DFT results

| compound | space group | system | method | remark | result | observed |
|---|---|---|---|---|---|---|
| α-calcium fluoride | - | +1% isotropic strain within the (001) plane | DFT (PBEsol) | - | mean electron mass 0.54 electron masses | - |
| ordered Sn0.5Ge0.5O2 | Pmn21 | uniaxial strain ε = +0.5% along [100] | revPBE+D3 | - | hole mass (harmonic mean over directions) 1.521 m_e | - |
| CaMg2As2 (calcium magnesium arsenide) | P-3m1 | +1.6% isotropic strain within the (0001) plane | r2SCAN meta-GGA | - | energy relative to the unstrained cell 4.749 meV/atom; mean in-plane stress, positive in tension 2.024 GPa | - |
| B2 YRh | - | - | DFT (PBEsol) | - | Drude plasma energy (mean over directions) 4.278 eV; resistivity times mean free path, ρλ (mean over directions) 14.80 10⁻¹⁶ Ω m² | - |
| TaMo5N6 (tantalum molybdenum nitride) | P-6m2 | - | vdW-DF-cx | - | density of states within about 0.4 eV of the Fermi level 0.501 states/eV per atom | - |
| AgAlTe2O8 | P2/c | - | PET-MAD-S 1.6 (machine-learned potential) | - | volume 11.7 Å³ per atom | - |
| InGaN2 | P3m1 | +1.5% biaxial strain in the (11-20) plane | DFT (PBE) | - | lattice constant a 3.428 Å; lattice constant c 5.645 Å; density 6.223 g/cm³; mean distance to the nearest neighbour 2.030 Å; shortest distance from Ga to its first shell of neighbours 1.964 Å; longest distance from Ga to its first shell of neighbours 2.078 Å | - |
| Cu2InGaSe4 | I-4 | - | r2SCAN meta-GGA | - | lattice constant a 5.702 Å; lattice constant c 11.40 Å; density 5.622 g/cm³; mean distance to the nearest neighbour 2.441 Å | - |
| Sc5InN6 (scandium indium nitride) | C2/m | - | PET-MAD-S 1.6+D3(BJ) (machine-learned potential) | - | shear modulus (Hill average) 151.2 GPa; Young's modulus (Hill average) 361.8 GPa; Poisson's ratio (Hill average) 0.197; longitudinal speed of sound in a polycrystal 8.809 km/s; transverse speed of sound in a polycrystal 5.413 km/s; elastic Debye temperature 791.1 K | - |
| Hf2TiNb2N5 | Immm | - | DFT (PBEsol) | - | energy of formation -1.67 eV per atom | - |
| ordered Na0.5Li0.5NbO3 | R3 | +0.8% isotropic strain within the (11-20) plane | DFT (PBE) | - | mean electron mass 1.42 electron masses | - |
| sodium manganese dioxide | P-1 | uniaxial strain ε = +1% along [001] | PBE+U | - | largest spin moment on one atom 3.855 μB | unstrained NaMnO2 (P-1): ordered moment = 2.92 μB (for Mn, neutron powder diffraction) |
| ordered NiGe0.5Si0.5 | Pmc21 | - | DFT-LDA | - | longest distance from Ni to its first shell of neighbours 2.704 Å | - |
| cubic zirconium oxide | Fm-3m | - | DFT-LDA | - | energy of formation -3.87 eV per atom | ZrO2 (baddeleyite, P21/c): formation enthalpy = -1100.6 kJ/mol (298 K) |
| RbCuGaN2 | P-4m2 | - | DFT (PBE) | - | density 4.571 g/cm³; mean distance to the nearest neighbour 2.240 Å; lattice constant a 3.746 Å; lattice constant c 6.390 Å; mean distance from the Ga site to its 4 nearest neighbours 2.044 Å | - |
| Ti2WN3 | Immm | - | DFT (PBEsol) | - | energy of formation -1.36 eV per atom | - |
| ZnSnO2 (zinc tin oxide) | P4/nmm | - | rev-vdW-DF2 | doubtful | lattice constant c 8.796 Å | - |
| WMo3S8 | Imm2 | - | PBE+D3(BJ) | - | volume 17.3 Å³ per atom | - |
| ordered Cd0.5Hg0.5S | P3m1 | -0.75% isotropic strain within the (0001) plane | DFT (PBEsol) | - | energy relative to the unstrained cell 0.971 meV/atom; mean in-plane stress, positive in tension -0.720 GPa | - |
| NdRuO3 (neodymium ruthenium oxide) | Pm-3m | - | DFT (PBE) | - | density 7.853 g/cm³; mean distance to the nearest neighbour 2.143 Å; lattice constant a 3.958 Å; mean distance from the Ru site to its 6 nearest neighbours 1.979 Å | - |
| titanium aluminide | R-3m | - | SevenNet-l3i5 (machine-learned potential) | - | volume 16.7 Å³ per atom | - |
| hcp nickel | P63/mmc | - | WC | without LO-TO splitting | top optical phonon 310 cm⁻¹ | - |
| Ti2RuNiSi2 (titanium ruthenium nickel silicide) | R-3m | - | PET-OMat-S (machine-learned potential) | - | volume 15.5 Å³ per atom | - |
| wurtzite gallium(III) nitride | - | - | DFT (PBEsol) | - | volume 11.4 Å³ per atom | volume = 11.52 Å³/atom (diffraction) |